When Nb2CrSe4 (C2/m) is calculated with BLYP (remark: doubtful), the volume is 21 Å³ per atom. When it is measured, the volume is 19.17 Å³/atom (diffraction).
We ran WC on SnCdS2 (R-3m) and found that its volume is 22 Å³ per atom.
When SrMg₂Bi₂ (P3̄m1) (uniaxially strained by -1.2% along [112̄0]) is calculated with DFT (LDA), the volume is 30 Å³ per atom.
We ran DFT-PBE on CO₂ (P3₁21) and found that its volume is 7 Å³ per atom. In experiments on CO2 (Pa-3), the volume is 14.82 Å³/atom (150 K, diffraction).
We ran SevenNet-l3i5 (machine-learned potential) on Zr3HfO8 (P-43m) and found that its volume is 11 Å³ per atom.
We ran DFT-PBEsol on Hg₃SSeTe (Imm2) and found that its volume is 30 Å³ per atom.
We ran SevenNet-l3i5 (machine-learned potential) on cubic Ag₂O (Pn3̄m) and found that its volume is 19 Å³ per atom. In the lab, it shows a volume of 17.98 Å³/atom (diffraction).
When LiAgF₂ (Pmn2₁) is calculated with DFT-PBE, the volume is 14 Å³ per atom.
When CdZnS₂ (P3m1) ((0001)-plane biaxial strain: -2.4%) is calculated with Stillinger-Weber (force field), the volume is 21 Å³ per atom.
When NbS₂ (I4₁/amd) is calculated with DFT-PBEsol, the volume is 18 Å³ per atom.
We ran MACE-MPA-0+D3(BJ) (machine-learned potential) on Mg₃Zn₅O₈ (P3m1) (P3m1 chemical order, 38% hetero-pairs) and found that its volume is 12 Å³ per atom.
We ran CHGNet 0.3.0 (machine-learned potential) on WCo₃PtNi₃ (P4̄m2) and found that its volume is 12 Å³ per atom.
We ran DFT-PBE on Ta₆AlSiC₄ (P6̄m2) and found that its volume is 13 Å³ per atom.
When cubic ZrO₂ is calculated with SevenNet-l3i5 (machine-learned potential), the volume is 11 Å³ per atom. Experimentally, it has a volume of 11.34 Å³/atom (diffraction).
We ran PET-OMat-S (machine-learned potential) on TaNb3As2P2 (Cm) and found that its volume is 17 Å³ per atom.
We ran r2SCAN+D3(BJ) on AuGa₂ (Fm3̄m) and found that its volume is 19 Å³ per atom. In the lab, AuGa2 (Fm-3m) shows a volume of 18.57 Å³/atom (diffraction).
We ran DFT-PBEsol on Cs₂HgInF₆ (Fm3̄m) (3 GPa) and found that its volume is 19 Å³ per atom.
We ran DFT-PBE on ZrSiCSn (Pmm2) and found that its volume is 19 Å³ per atom.
When ZrSiC₂ (P3m1) (uniaxially strained by +2% along [11̄00]) is calculated with DFT-PBE, the volume is 14 Å³ per atom.
We ran DFT (LDA) on wurtzite AlAs ((0001)-plane biaxial strain: -1.5%) and found that its volume is 22 Å³ per atom. When unstrained AlAs (F-43m) is measured, the volume is 22.67 Å³/atom (diffraction).
We ran SevenNet-0 (machine-learned potential) on CoRuGeSi (Pmn2₁) and found that its volume is 13 Å³ per atom.
When rhombohedral perovskite BiAlO₃ is calculated with DFT-PBEsol, the volume is 11 Å³ per atom.
We ran SevenNet-l3i5 (machine-learned potential) on Co₃NiGeSi₃ (R3) and found that its volume is 11 Å³ per atom.
When WMoTe₄ (P6̄m2) is calculated with optB88-vdW, the volume is 27 Å³ per atom.
We ran EAM (force field) on fluorite-type Al2Cu (Fm-3m) (-0.5% biaxial strain in the (111) plane) and found that its volume is 15 Å³ per atom. In experiments on unstrained Al2Cu (I4/mcm), the volume is 14.96 Å³/atom (diffraction).
We ran DFT-PBE on trirutile ZnTa₂O₆ and found that its volume is 12 Å³ per atom. Measurements on ZnTa2O6 (Pbcn) find a volume of 11.32 Å³/atom (diffraction).
We ran MACE-MPA-0 (machine-learned potential) on CrTaS₄ (Cmmm) (uniaxially strained by +0.75% along [010]) and found that its volume is 19 Å³ per atom.
When SnMo₃S₈ (Imm2) is calculated with DFT (LDA), the volume is 18 Å³ per atom.
We ran PBE+rVV10L on InGaTe₂ (I222) and found that its volume is 30 Å³ per atom.
When WP2 (C2/m) is calculated with SevenNet-0 (machine-learned potential), the volume is 15 Å³ per atom. When it is measured, the volume is 14.60 Å³/atom (diffraction).
We ran PET-OMAD-S (machine-learned potential) on Ga₅As₄Sb (I4̄m2) and found that its volume is 24 Å³ per atom.
We ran SCAN on Mg₂CuCd (Fm3̄m) and found that its volume is 17 Å³ per atom.